HSE06 gives ordered Mg0.4Cd0.2Zn0.4S (space group I-4m2, no. 119) a net magnetic moment of 0.00 μB/atom.
HSE06 predicts that B1 Be2 Cu1 S4 (space group I-4, no. 82) has a net magnetic moment of 0.00 μB/atom.
AMSET without the carriers' screening of phonons (r2SCAN's bands fitted to HSE06's, with spin-orbit coupling) predicts that Cu2 Si1 Te4 Zn1 (space group I-4, no. 82) (temperature: 600, bands: hse06, carriers: holes, doping: 19) has a mobility of holes at 600 K by AMSET of 106 cm²/(V s), a mobility of holes at 600 K by AMSET along the second-best axis of 100 cm²/(V s), a share of polar phonons in the pure crystal's scattering of holes at 600 K of 90 %, a rate at which polar phonons scatter holes in the pure crystal at 600 K of 30.5 per ps, a mobility with 10¹⁹ holes per cm³ at 600 K by AMSET of 72 cm²/(V s) and a conductivity with 10¹⁹ holes per cm³ at 600 K by AMSET of 116 S/cm.
r2SCAN+U gives CuTcO4 (space group I-4) a bulk modulus of 3 GPa.
r2SCAN with the gap of HSE06, with independent particles predicts that hexagonal BaTiO3 (space group P63/mmc) has a film's extinction coefficient k at 248 nm of 0.72 and a film's refractive index n at 248 nm of 2.78.
r²SCAN gives the scandium magnesium nitride Sc3Mg7N2 (space group P-3m1, no. 164) a phonon-limited resistivity at 300 K along the best direction in r2SCAN of 10.49 μΩ cm, a ratio of the highest to the lowest resistivity by direction in r2SCAN of 7.77, a phonon-limited resistivity at 77 K by Ziman's formula in r2SCAN of 1.48 μΩ cm, a rise of the phonon-limited resistivity with temperature at 300 K in r2SCAN of 0.406 % per K, a Drude lifetime of the electrons at 300 K in r2SCAN of 19.9 fs and a plasma energy in r2SCAN of 4.07 eV.
r²SCAN gives bismuth iridate (space group P21, no. 4) a bulk modulus of 160 GPa.
anisotropic Eliashberg theory in PBEsol predicts that the lanthanum sulfide La3S4 (space group I-43d, no. 220) has a superconducting temperature by anisotropic Eliashberg theory of 12.9 K. In experiments on it, the superconducting temperature is 8.25 K (by two different methods).
r2SCAN+U gives the sodium manganese aluminum fluoride Na5Mn2AlF12 (space group P-1, no. 2) a lowest optical vibration of 63 cm⁻¹.
r2SCAN+U gives the lead copper oxide Pb4Cu2O5 (space group C2/c, no. 15) a volume of 18.5 Å³/atom.
PBEsol gives a (101)-oriented surface of scandium titanium nitride Sc3TiN3 (space group Cm, no. 8) a surface energy of 1.59 J/m2.
r²SCAN predicts that MgCdSn2P4 (space group I-4) has a net magnetic moment of 0.00 μB/atom.
r2SCANh gives the tantalum vanadium oxide TaVO4 (space group Cmmm, no. 65) a theoretical least direct gap of 2.18 eV, a density of 7.43 g/cm³ and an energy above competing phases of 39 meV/atom.
r²SCAN predicts that ordered Rb0.5Na0.5Au2 (space group F-43m, no. 216) has a net magnetic moment of 0.00 μB/atom.
r²SCAN predicts that elpasolite Cs2NaBiF6 (space group Fm-3m, no. 225) has a density of 5.29 g/cm³, an energy above competing phases of -18 meV/atom and a cohesive energy of 3.86 eV/atom.
r²SCAN gives the K-Au compound K2Au (space group Fm-3m, no. 225) a largest atomic moment of 0.07 μB, a magnetisation of 0.07 T and a size of the spin polarisation at Fermi level of 33 %.
OFR2 gives the Mo-Zn-Ga compound MoZnGa2 (space group I4/mmm, no. 139) a net magnetic moment of 0.00 μB/atom.
r²SCAN predicts that V3B4 (space group P42/nmc) has a formation energy of -0.88 eV/atom. As measured, V3B4 (Immm) has a formation enthalpy of -486.6 kJ/mol (298 K).
HSE06 gives beryllium silicon nitride (space group P41212, no. 92) a formation energy of -1.28 eV/atom.
r²SCAN predicts that a (101)-oriented surface of Ca-Ru-Ir compound CaRuIr (space group Imma, no. 74) has a work function of 2.69 eV.
HSE06 predicts that polonium dioxide (space group Fm-3m, no. 225) (spin polarisation off) has a formation energy of -0.82 eV/atom. Experiment gives PoO2 (Fm-3m) a formation enthalpy of -0.867 eV/atom (298 K).
r²SCAN gives Mg2 O12 Si5 (space group P2/c, no. 13) (remark: without LO-TO splitting) a highest zone-center phonon frequency of 1196 cm-1.
r²SCAN gives a (001)-oriented surface of B2 C2 Y1 (space group P4/mbm, no. 127) a surface energy of 1.77 J/m2.
r²SCAN predicts that a (11-24)-oriented surface of manganese selenide (space group P63/mmc, no. 194) (remark: perhaps lowered by a distortion) has a surface energy of 0.68 J/m2.
r2SCAN+rVV10 predicts that the rubidium silver vanadium selenide Rb2AgVSe4 (space group Fddd, no. 70) has a net magnetic moment of 0.00 μB/atom.
r²SCAN predicts that the magnesium copper silver antimonide Mg4CuAg3Sb4 (space group I-42m, no. 121) has a formation energy of -0.28 eV/atom.
HSE06 with spin-orbit coupling where it matters, averaged at 300 K predicts that α-GeTe (space group R3m) has a mean hole mass in HSE06 of 0.22 mₑ. When GeTe (R3m) is measured, the hole mass is 0.3 m_e (2e+20 carriers per cm³, density-of-states).
HSE06 gives the beryllium cadmium arsenide BeCdAs4 (space group Pc, no. 7) a theoretical least direct gap of 1.78 eV.
Boltzmann equation in PET-MAD, on a structure that the potential relaxed and DFT didn't gives ordered Ga0.2Al0.8P (space group Cm, no. 8) (temperature: 300, grain: 20) a mean lattice thermal conductivity in grains of 20 nm at 300 K by the Boltzmann equation in a learned potential of 6.12 W/(m K).
r²SCAN gives B1 O4 V1 (space group I-4, no. 82) a volume of 14.0 Å³/atom.
r²SCAN gives Cs3NaW2O6S2 (space group P-3m1) a density of 4.70 g/cm³ and a cohesive energy of 5.05 eV/atom.
Boltzmann transport with scattering in proportion to the density of states (r2SCAN's bands fitted to HSE06's, with spin-orbit coupling) gives the copper gold tantalum telluride Cu3Au3Ta2Te8 (space group R3m, no. 160) (temperature: 900, bands: hse06, doping: 19) a Seebeck coefficient with 10¹⁹ electrons per cm³ at 900 K, with scattering in proportion to the density of states of -498 μV/K and a Seebeck coefficient with 10¹⁹ holes per cm³ at 900 K, with scattering in proportion to the density of states of 327 μV/K.